Calculated properties

- BaGeAs2 [I-42d], (110) surface, 13.2 Å film: LDA (remark: doubtful: it includes the strain energy of another functional's geometry) surface energy 0.54 J/m2
- Co7Cu [Imm2]: r2SCAN net moment 1.57 μB/atom
- BaSrAgSb [F-43m]: HSE06 calculated widest gap near the Fermi level 0.511 eV, calculated gap between filled and empty levels 0.511 eV
- Mo2S3Se [Pmc21], 2D form, 2 layers: HSE06+D3 mean distance to the nearest neighbour 2.400 Å, height between the outermost atoms 9.632 Å, mean spacing of the layers 6.381 Å
- Ba3Be3As2PH3 [R3]: r2SCAN bulk modulus 58 GPa
- ZrPt6Ag [P4/mmm], neutral Pt-on-Ag antisite, 32-atom cell: PBEsol density of states within about 0.4 eV of the Fermi level 0.806 states/eV per atom
- Ir3B2 [Fdd2], (010)-oriented surface, 12.0 Å film: PBEsol density of states within about 0.2 eV of the Fermi level 0.643 states/eV per atom
- Ba2Zn2AsSbF2 [P4mm], neutral V_Sb, 32-atom cell, from the pure elements: HSE06 (remark: doubtful: it includes the strain energy of another functional's geometry) defect formation energy 2.35 eV
- V3Ru3Ga2 [R3m], (11-20)-oriented surface, 6.3 Å film: PBEsol work function 4.66 eV
- Ti2NbRu6Al3 [C2/m], neutral V_Ru (next to 4 Al, 1 Nb and 3 Ti), 24-atom cell, from the pure elements: HSE06 (remark: doubtful: it includes the strain energy of another functional's geometry) defect formation energy 2.97 eV
- Al3Ga2P5 [Imm2]: r2SCAN shear modulus (Hill average) 54.41 GPa, Young's modulus (Hill average) 135.8 GPa, Poisson's ratio (Hill average) 0.248, Vickers hardness (empirical estimate) 8.216 GPa, longitudinal speed of sound in a polycrystal 7.290 km/s, transverse speed of sound in a polycrystal 4.220 km/s
- manganese disulfide (MnS2), neutral V_S in a sheet, 36-atom cell: mBEEF (remark: doubtful) work function 6.05 eV
- Co2Pt3Ni4 [C2/m]: r2SCAN volume 12.4 Å³/atom
- RbYTlInI6 [R3]: HSE06 energy of mixing from RbYIn2I6 and RbYTl2I6 in the R3 structure -0.165 meV/atom
- NiAu [P4/nmm], (001)-oriented surface, 20.8 Å film: optPBE-vdW (remark: doubtful: it includes the strain energy of another functional's geometry) surface energy 0.91 J/m2
- Ba2Ti2PN3 [Imma]: HSE06 (remark: doubtful: it includes the strain energy of another functional's geometry) energy of mixing from BaTiN2 and BaTiP2 in the P4/nmm structure 106.5 meV/atom
- Ir3Zn [I4/mmm]: PET-OMAD-S (machine-learned potential) energy of formation -0.06 eV/atom
- TiNi4Al5 [P4/mmm], (101)-oriented surface, 11.2 Å film: MACE-MPA-0 (machine-learned potential) surface energy 2.21 J/m2
- BaPdLiZn [R3m]: AM05 volume 23.6 Å³/atom
- Sc3BC3 [P4/mmm], (110)-oriented surface, 7.0 Å film: LDA calculated band gap 0.00 eV
- RuAl2 [I4/mmm]: HSE06 calculated widest gap near the Fermi level 0.466 eV, calculated gap between filled and empty levels 0.466 eV; vs expt.: RuAl2 (Fddd): band gap 0.3 eV (polycrystal, 95% dense, Arrhenius fit of resistivity above 500 K)
- Pd2NiAu3Sn6 [C2/m], (100)-oriented surface, 10.8 Å film: optB86b-vdW density of states within about 0.2 eV of the Fermi level 0.514 states/eV per atom
- Ge2SnF8 [C2/m], 2D form, 2 layers: r2SCAN+rVV10+SOC mean electron mass 1.00 m_e
- CoHfF6 [Fm-3m], Fe substituting for Co, 1 in 4: PBEsol substitution energy -0.85 eV